Simulation summary

| formula | symmetry | case | theory | remark | highest Γ-point phonon frequency [cm^-1] | measured |
|---|---|---|---|---|---|---|
| intermetallic NbMoNi6 | P-6m2, No. 187 | - | SevenNet-0 (machine-learned potential) | without LO-TO splitting | 259 | - |
| intermetallic TiW | Cmmm, No. 65 | uniaxial strain ε = +2.4% along [001] | GGA-PBE | without LO-TO splitting | 224 | - |
| HfSSe | - | two-dimensional structure, in-plane strain: +0.8%, biaxial | MACE-MPA-0 (machine-learned potential) | without LO-TO splitting | 286 | - |
| intermetallic AgAu2 | Immm, No. 71 | ε_biax = -1.5% in the (001) plane | PET-OMat-S (machine-learned potential) | without LO-TO splitting | 133 | - |
| rock-salt SnS | Fm-3m, No. 225 | - | GGA-PBEsol | doubtful; without LO-TO splitting | 37 | - |
| intermetallic KLi6Sc | R-3m, No. 166 | - | PET-OMat-S (machine-learned potential) | without LO-TO splitting | 357 | - |
| CuAu-ordered AgInSe2 | P-4m2 | +3% biaxial strain in the (110) plane, other dimensions held | MACE-MPA-0+D3(BJ) (machine-learned potential) | without LO-TO splitting | 182 | unstrained AgInSe2 (I-42d): highest zone-centre phonon = 219 cm⁻¹ (single crystal, polarised far-infrared reflectivity at room temperature) |
| Cs2AgAlCl6 (cesium silver aluminum chloride) | Fm-3m, No. 225 | - | optB88-vdW | without LO-TO splitting | 303 | - |